First-principles data

Q: What does r2SCAN+U give for Cs2LiMnO4 (space group No. 36)?
A: The theoretical direct band gap is 2.34 eV.

Q: What does DFT-r2SCAN give for trirutile MgTa2O6?
A: The phonon MFP at 50% of cumulative κ_L at 300 K from the Boltzmann transport equation with r2SCAN is 24.3 nm, the directionally averaged lattice thermal conductivity κ_l at 300 K for a monoisotopic composition (Peierls–Boltzmann equation, r2SCAN) is 6.80 W/(m K) and the Γ_4ph/Γ_total of heat-carrying phonons at 300 K (r2SCAN, BTE) is 12.8 %.

Task: estimate the DFT-r2SCAN result for Hf2ZrO (space group No. 65).
Answer: lowest principal value of ρ_e-ph at 300 K from the r2SCAN functional 16.60 μΩ·cm, r2SCAN electrical resistivity anisotropy ratio (max/min) 2.31, Ziman resistivity ρ_e-ph at T = 77 K (r²SCAN) 3.46 μΩ·cm, temperature coefficient of the phonon-limited resistivity at 300 K in r2SCAN 0.373 % per K, r2SCAN Drude scattering time τ at 300 K 13.4 fs and unscreened plasma frequency ω_p from the r²SCAN functional 3.87 eV

Task: estimate the Boltzmann equation in r2SCAN, with Sr's mass set to 300 result for SrSm2O4 (space group No. 227) (temperature: 600, mass of: Sr, mass: 300.0).
Answer: r2SCAN Boltzmann-transport lattice thermal conductivity κ_lat at 600 K, averaged over x, y and z, with the mass of one element artificially changed 4.78 W/(m K), largest eigenvalue of κ_lat (r2SCAN, phonon BTE, T = 600 K, one element's mass altered) 4.78 W/(m K), smallest principal component of the lattice thermal conductivity tensor at 600 K from the Boltzmann transport equation with r²SCAN and a modified mass for one element 4.78 W/(m K), κ_lat anisotropy ratio (max/min) at 600 K from the r2SCAN phonon BTE with mass substitution on a single element 1.00, mean phonon thermal conductivity of the isotopically pure crystal at 600 K from the Boltzmann transport equation in r2SCAN, with the mass of one element altered 4.80 W/(m K) and mean relative phonon linewidth at 600 K (BTE, r2SCAN, one element's mass changed) 4.74 %

Q: What does r2SCAN, with independent particles give for Sr3RuO6 (space group P21/c)?
A: The film extinction coefficient at 248 nm is 0.07 and the film n at 248 nm is 2.23.

Task: estimate the r2SCAN+rVV10 result for K3In4Bi4 (space group No. 12).
Answer: modulus of rigidity (G) 9 GPa and Young's modulus E 24 GPa

Q: What does DFT-r2SCAN give for HgGa4As4Se (space group R3m)?
A: The modulus of rigidity (G) is 38 GPa and the Young's modulus E is 97 GPa.

As measured, YVO2(SeO3)2 (Aem2) has a band gap of 2.7 eV (powder, UV-vis diffuse reflectance).
Q: What does DFT-r2SCAN give for YVO2(SeO3)2 (space group No. 14)?
A: The theoretical energy gap is 2.87 eV.

Q: What does PBEsol with the coupling to phonons give for Lu3SeS2 (space group No. 164)?
A: The linear specific heat coefficient is 10.68 mJ/(mol K²).

Q: What does r2SCAN+rVV10 give for Sc7P3 (space group No. 186)?
A: The intermediate-to-maximum principal plasma frequency ratio is 0.59, the α_sol (flat surface) is 50 %, the T_vis (daylight, 10 nm thick film) is 43 %, the plasmonic figure of merit −ε′/ε″ at 633 nm is 0.14, the optical reflectivity at a wavelength of 633 nm is 51 % and the polarised reflectance contrast ΔR at 633 nm is 1 points.

Q: What does DFT-r2SCAN give for ilmenite-type CaSnO3?
A: The lattice contribution to the thermal conductivity at 300 K, maximized over direction (Boltzmann equation, r2SCAN functional) is 13.82 W/(m K).

Task: estimate the r2SCAN+rVV10 result for PrSbTe (space group No. 129).
Answer: E_form -1.40 eV/atom

Q: What does DFT-r2SCAN give for Sc6WO12 (space group R-3) (remark: without LO-TO splitting)?
A: The maximum zone-center phonon frequency (no LO-TO splitting) is 840 cm-1.

Q: What does DFT-r2SCAN give for a (01-12) slab of Na2Sr2Cd15 (space group No. 166) (remark: perhaps lowered by a distortion)?
A: The specific surface energy is 0.56 J m⁻².

Q: What does DFT-r2SCAN give for BaCaTi2O6 (space group No. 107)?
A: The r2SCAN electronic dielectric constant is 5.00.

Q: What does perturbation theory (r2SCAN) give for CuInSiS4 (space group No. 82)?
A: The optical dielectric constant (AMSET input) is 6.3.

Task: estimate the DFT-r2SCAN result for MgCr2V2S8 (space group Imm2) (element: S).
Answer: average S 2p3/2 screening shift 0.16 eV

In experiments on PdSbTe (cobaltite type), the superconducting temperature is 1.2 K (approximate).
Q: What does anisotropic Eliashberg theory in r2SCAN give for PdSbTe (space group No. 198)?
A: The anisotropic Migdal–Eliashberg critical temperature T_c calculated with r²SCAN is 0.0 K.

Task: estimate the harmonic phonons (r2SCAN, with PBEsol+U's Born charges) result for Li2Ni3F8 (space group No. 12).
Answer: min. optical phonon freq. at Γ (DFT-r2SCAN, neg. if imag.) 113 cm-1, maximum Γ-point phonon frequency ω_max (r²SCAN, no non-analytic term correction) 465 cm-1, minimum r2SCAN phonon frequency at cell-doubling zone-boundary points (negative if imaginary) 42 cm-1, largest imaginary phonon frequency (r2SCAN, given as negative, 0 if none) 0 cm-1, maximum phonon wavenumber at the r2SCAN level 576 cm-1 and average phonon frequency (r2SCAN) 304 cm-1

Task: estimate the DFT-HSE06 result for 2H-WSe2.
Answer: smallest HSE06 direct gap between the first and second conduction bands near the band edge (up to 5 eV) 0.69 eV

Task: estimate the strained cells' levels (r2SCAN, without spin-orbit coupling) result for zinc-blende BeTe.
Answer: electron deformation potential 2.8 eV

Task: estimate the r2SCAN+rVV10 result for PdPtTe (space group No. 11) (no spin).
Answer: E_form -0.16 eV/atom

Q: What does r2SCANh give for Sr3Ga2O6 (space group No. 148)?
A: The E_form is -2.63 eV/atom.

Q: What does DFT-r2SCAN give for a (111) slab of CaMn4Al8 (space group No. 139)?
A: The specific surface energy is 1.42 J m⁻².

Task: estimate the r2SCAN+rVV10 result for elpasolite Cs2NaSbCl6.
Answer: modulus of rigidity (G) 13 GPa and Young's modulus E 34 GPa

Q: What does DFT-r2SCAN give for SrLa2Co (space group R3m)?
A: The incompressibility is 22 GPa.

Task: estimate the DFT-HSE06 result for Hf3Ni3Sb4 (space group No. 220).
Answer: atomic volume 18.4 Å3/atom

Q: What does DFT-HSE06 give for AcSb (space group Fm-3m)?
A: The theoretical direct band gap is 0.63 eV.

Q: What does DFT-r2SCAN give for NbV2B4 (space group No. 71)?
A: The r2SCAN resistivity of a square wire of width 8 nm at 300 K, including any spin-orbit correction is 21.6 μΩ·cm, the Drude relaxation time at 300 K (r2SCAN, with any spin-orbit correction) is 15.6 fs, the Ziman resistivity ρ_e-ph at T = 77 K (r²SCAN plus SOC correction, if any) is 0.65 μΩ·cm, the unscreened plasma frequency (r2SCAN, spin-orbit corrected where applicable) is 4.91 eV, the (1/ρ)(dρ/dT) of the phonon-limited resistivity at 300 K in r2SCAN with any SOC correction is 0.473 % per K and the maximum-to-minimum directional resistivity ratio from r2SCAN with any spin-orbit coupling correction is 1.32.

Q: What does DFT-r2SCAN give for Sc2FeC2 (space group No. 12)?
A: The maximum on-site magnetic moment is 2.01 Bohr magnetons, the saturation magnetization is 0.00 T, the absolute spin polarisation at the Fermi level is 0.00 % and the magnetic energy difference ΔE = E_other − E_FM (lowest-energy other order) is -165 meV per magnetic atom.

Task: estimate the DFT-r2SCAN result for BiZrO4 (space group No. 2).
Answer: theoretical density 7.60 g/cm3, E_compound − E_competing phases 44 meV/atom and cohesive energy per atom 5.60 eV/atom

Task: estimate the r2SCAN+rVV10 result for Bi2ZnO4 (space group No. 12).
Answer: theoretical density 8.83 g/cm3, E_compound − E_competing phases 57 meV/atom and cohesive energy per atom 3.98 eV/atom